{"formula": "beta-GaN", "lab value": "GaN (P63mc): formation enthalpy = -160 kJ/mol (298 K, thermochemical tables)", "xc": "PET-OMat-S (machine-learned potential)", "E_form [eV per atom]": -0.52}
{"formula": "TaW", "sg": "Cmm2", "xc": "PET-MAD-S 1.6 (machine-learned potential)", "E_form [eV per atom]": -0.04}
{"formula": "MgZnSnGeO6", "sg": "R3", "xc": "SevenNet-0 (machine-learned potential)", "E_form [eV per atom]": -1.85}
{"formula": "La2CoNi7Zn2", "sg": "No. 187", "xc": "PBEsol", "E_form [eV per atom]": -0.26}
{"formula": "SrCaPb2O6", "sg": "No. 121", "xc": "PBEsol", "E_form [eV per atom]": -1.77}
{"formula": "HfWC", "sg": "P3m1", "xc": "PBEsol", "E_form [eV per atom]": -0.45}
{"formula": "WMoVS6", "sg": "No. 8", "case": "nanosheet, 1 monolayer", "xc": "r2SCAN+rVV10", "remark": "doubtful: it includes the strain energy of another functional's geometry", "E_form [eV per atom]": -0.96}
{"formula": "Ag3In", "sg": "P-3m1", "xc": "LDA", "E_form [eV per atom]": 0.03}
{"formula": "As4P3Br3", "sg": "No. 8", "xc": "PET-MAD-S 1.6+D3(BJ) (machine-learned potential)", "E_form [eV per atom]": -0.12}
{"formula": "Cu3Sn", "sg": "Pmmn", "lab value": "formation enthalpy = -32.8 kJ/mol, or -0.085 eV/atom (orthorhombic Cu3Ti type)", "xc": "PBE", "E_form [eV per atom]": 0.01}
{"formula": "Ti3Co2NiSi3", "sg": "No. 38", "xc": "SCAN", "remark": "doubtful: it includes the strain energy of another functional's geometry", "E_form [eV per atom]": -0.79}
{"formula": "TiSe", "sg": "No. 62", "lab value": "TiSe (phase not stated): formation enthalpy = -222 kJ/mol (298.15 K, provisional value, uncertainty 42 kJ/mol, phase homogeneity range uncertain, calorimetry)", "xc": "PBE", "remark": "doubtful: it includes the strain energy of another functional's geometry", "E_form [eV per atom]": -1.10}
{"formula": "TaTiV2Si8", "sg": "No. 21", "xc": "PBEsol", "E_form [eV per atom]": -0.57}
{"formula": "CuHfZr", "sg": "No. 12", "xc": "PBEsol", "E_form [eV per atom]": -0.08}
{"formula": "SnPtS2Se2", "sg": "C2/m", "case": "sheet, 1 layer", "xc": "r2SCAN+rVV10+SOC", "remark": "doubtful: it includes the strain energy of another functional's geometry", "E_form [eV per atom]": -0.41}
{"formula": "MoPt2-type VPt2", "lab value": "formation enthalpy = -111.6 kJ/mol (direct synthesis calorimetry at 1473 K)", "xc": "LDA", "remark": "doubtful: it includes the strain energy of another functional's geometry", "E_form [eV per atom]": -0.54}
{"formula": "BaSrF2I2", "sg": "No. 166", "xc": "PBE", "remark": "doubtful: it includes the strain energy of another functional's geometry", "E_form [eV per atom]": -2.65}
{"formula": "BiSbBr6", "sg": "C2", "xc": "LDA", "E_form [eV per atom]": -1.05}
{"formula": "CoNiSi2", "sg": "No. 4", "xc": "r2SCAN", "E_form [eV per atom]": -0.45}
{"formula": "BiSbSeTe2", "sg": "No. 160", "case": "nanosheet, 1 monolayer", "xc": "PET-OMAD-S+D3(BJ) (machine-learned potential)", "E_form [eV per atom]": -0.11}
{"formula": "GaIn2P2As", "sg": "Cm", "xc": "PBE+D3(BJ)", "remark": "doubtful: it includes the strain energy of another functional's geometry", "E_form [eV per atom]": -0.25}
{"formula": "Bi3Se4", "sg": "R-3m", "lab value": "formation enthalpy = -204.5 kJ/mol, or -0.3028 eV/atom (powder, 298 K, EMF of concentration cells)", "xc": "PBE+D4", "remark": "doubtful: it includes the strain energy of another functional's geometry", "E_form [eV per atom]": -0.33}
{"formula": "NaH3SeO5", "sg": "No. 9", "xc": "MACE-MPA-0 (machine-learned potential)", "E_form [eV per atom]": -1.23}
{"formula": "3R-MoSe2", "sg": "No. 160", "lab value": "MoSe2 (P63/mmc): formation enthalpy = -234.4 kJ/mol (298 K, fluorine combustion calorimetry)", "xc": "MACE-MPA-0 (machine-learned potential)", "remark": "doubtful: it includes the strain energy of another functional's geometry", "E_form [eV per atom]": -0.67}
{"formula": "rutile TiO2", "sg": "P42/mnm", "lab value": "formation enthalpy = -943.9 kJ/mol, or -3.261 eV/atom (298 K, CODATA review of thermochemical data)", "xc": "PBEsol", "E_form [eV per atom]": -3.14}
{"formula": "Sb2STe2", "sg": "C2/m", "xc": "PBEsol+D3", "remark": "doubtful: it includes the strain energy of another functional's geometry", "E_form [eV per atom]": -0.15}
{"formula": "Sn4S5Se3", "sg": "No. 160", "xc": "r2SCAN", "E_form [eV per atom]": -0.48}
{"formula": "SrZn2Si2", "sg": "No. 44", "xc": "PBE", "E_form [eV per atom]": -0.23}
{"formula": "CuPt3Al12", "sg": "No. 229", "xc": "PET-OMat-S (machine-learned potential)", "E_form [eV per atom]": -0.36}
{"formula": "Y4AsO4Cl", "sg": "No. 10", "xc": "SevenNet-l3i5+D3(BJ) (machine-learned potential)", "E_form [eV per atom]": -3.07}
{"formula": "Mg3CuCl8", "sg": "No. 10", "case": "nanosheet, 1 monolayer", "xc": "LDA", "remark": "doubtful: it includes the strain energy of another functional's geometry", "E_form [eV per atom]": -1.62}
{"formula": "InGaAl2S6", "sg": "No. 146", "xc": "r2SCAN+D4", "E_form [eV per atom]": -1.02}